DFT results

With AFQMC on cohesion (against r2SCAN), we obtain for CuCdGaS3 (Cm) an AFQMC correction to the cohesive energy of 0.06 eV atom⁻¹. With r2SCAN, we obtain for Mg4PtCu (I422) a shear modulus G of 31 GPa and an elastic modulus (E) of 81 GPa. Calculations on Ti2Be17 (R-3m) with r2SCAN yield a V/N of 8.8 Å3/atom. With r2SCAN+rVV10, we obtain for Rb3In2Sb3 (Cmcm) a bulk modulus B0 of 20 GPa. Calculations on BaSiN2 (Cmce) with diffusion Monte Carlo on cohesion (with LDA's fixed nodes) yield a cohesive energy E_coh from diffusion quantum Monte Carlo of 5.43 eV atom⁻¹. With r2SCAN, we obtain for the (001) SrNi2GeAs surface (I4mm) (no spin) a surface energy γ of 1.01 J m⁻². As measured, AgAlSnSe4 (tetragonal) has a band gap of 1.85 eV. Calculations on AgAlSnSe4 (I-4) with G0W0 with the Wannier-Mott model (from r2SCAN) (remark: with the binding by the Wannier-Mott model) yield a theoretical optical bandgap at the G0W0/BSE level of 2.30 eV and an energy of the lowest-lying direct excitonic state at the G₀W₀+BSE level of 2.30 eV. With PBEsol+DMFT at 600 K, paramagnetic, we obtain for potassium tetrafluoroferrate(III) (Cmcm) a maximum instantaneous local moment along a single axis (DMFT) of 4.82 μ_B, a maximum persistent local magnetic moment along one axis in the paramagnetic state (DMFT) of 4.80 μ_B and a DMFT band gap in the paramagnetic phase of 5.3 eV. Calculations on the (001) AgAsO2 surface (C2) with r2SCAN yield an E_vac − E_VBM of 5.24 eV. With the RPA on a reaction (on r2SCAN's orbitals), we obtain for Tl2HfS3 (P21/m) a reaction energy ΔE for decomposition releasing solid S in the random-phase approximation of 1.71 eV per S atom. Calculations on the (120) beta-bismuth ferrite surface (Pnma) with r2SCAN+U yield an E_vac − E_VBM of 5.67 eV. Calculations on ScAsTe (P4/nmm) with r2SCAN yield a bulk modulus B0 of 70 GPa. Calculations on GeSiS4 (I-4) with r2SCAN yield a V/N of 23.4 Å3/atom. With r2SCAN, we obtain for CoRh (P4/mmm) a V/N of 12.7 Å3/atom. Calculations on Mn2Ga5 (P4/mbm) with PBEsol+DMFT at 600 K with a fixed double counting, paramagnetic yield a paramagnetic DMFT band gap of 0.0 eV, a maximum instantaneous local moment along a single axis (DMFT) of 2.79 μ_B and a maximum persistent local magnetic moment along one axis in the paramagnetic state (DMFT) of 2.22 μ_B. With a photovoltaic cell's simulation (drift-diffusion, with HSE06's gap and AMSET on r2SCAN's bands), we obtain for YInTe3 (Cmc21) a PCE under a 520 nm laser of 27.0 %, a fill factor under 520 nm laser illumination of 81 %, a Jsc/Pin (520 nm laser) of 407 mA/W and an open-circuit voltage (VOC) at a laser wavelength of 520 nm of 0.82 V. Calculations on chalcopyrite lithium aluminum telluride with diffusion Monte Carlo on cohesion (with LDA's fixed nodes, against r2SCAN+rVV10) yield a DMC correction to the cohesive energy of -0.04 eV atom⁻¹. With r2SCAN, we obtain for Ca2Ir6B (Fm-3m) a shear modulus G of 91 GPa and an elastic modulus (E) of 240 GPa. Calculations on SrCaMgAs2 (Cmc21) with r2SCAN+rVV10 yield a magnetic moment of 0.00 μB per atom. With diffusion Monte Carlo on cohesion (with LDA's fixed nodes, against r2SCAN+rVV10), we obtain for calcium nitride (R-3c) a DMC correction to the cohesive energy of -0.33 eV atom⁻¹. Experimentally, Ti3O5 (C2/c) has a density of 4.35 g/cm³ (γ, monoclinic, X-ray density). Calculations on gamma-trititanium pentoxide (C2/c) with r2SCAN+U yield a density of 4.26 g/cm3 and an energy above the convex hull of competing phases of 14 meV per atom. With AMSET (on r2SCAN's bands), we obtain for CuInSnSe4 (I-4) an electron mobility μn in the solar cell of 676.1 cm² V⁻¹ s⁻¹ and a μp in the cell of 45.0 cm² V⁻¹ s⁻¹. Experiment gives Cr2S3 (phase not stated) a formation enthalpy of -432.3 kJ/mol (298.15 K) and a cohesive energy of 4.05 eV per atom (heats of formation). With the RPA on formation and cohesion (on r2SCAN's orbitals), we obtain for rhombohedral chromium(III) sulfide (R-3) a ΔEf^RPA of -0.92 eV atom⁻¹ and an E_coh (RPA) of 4.01 eV atom⁻¹. With HSE06, we obtain for strontium metavanadate (Pbcn) a theoretical bandgap of 3.51 eV. Calculations on SrNi2Ge2 (I4/mmm) with r2SCAN yield a magnetic moment of 0.00 μB per atom. Calculations on the (013) surface of HfVW (Imma) with r2SCAN yield a WF of 3.94 eV. Experimentally, CuSe2 (Pa-3) has a band gap of 0 eV (a metal, no gap). Calculations on copper diselenide (Pa-3) with r2SCAN yield a theoretical bandgap of 0.00 eV. Calculations on CrRh3 (Pm-3m) with r2SCAN yield a bulk modulus B0 of 241 GPa. Calculations on the (100) surface of K2NiH5 (P4/mmm) with r2SCAN yield a surface energy γ of 0.34 J m⁻². Calculations on Ni8PdS8 (Fm-3m) with r2SCAN yield a bulk modulus B0 of 103 GPa. Calculations on Tl2Sn2S5 (C2/c) with the Wannier-Mott model (on r2SCAN's masses and permittivity) (remark: by the Wannier-Mott model) yield an Eb (lowest singlet exciton, G0W0 QP levels) of 0.108 eV. Calculations on KTaOCl4 (C2) with HSE06 yield a theoretical minimum vertical gap between the valence and conduction bands of 4.37 eV and a theoretical fundamental gap including spin–orbit effects of 4.27 eV.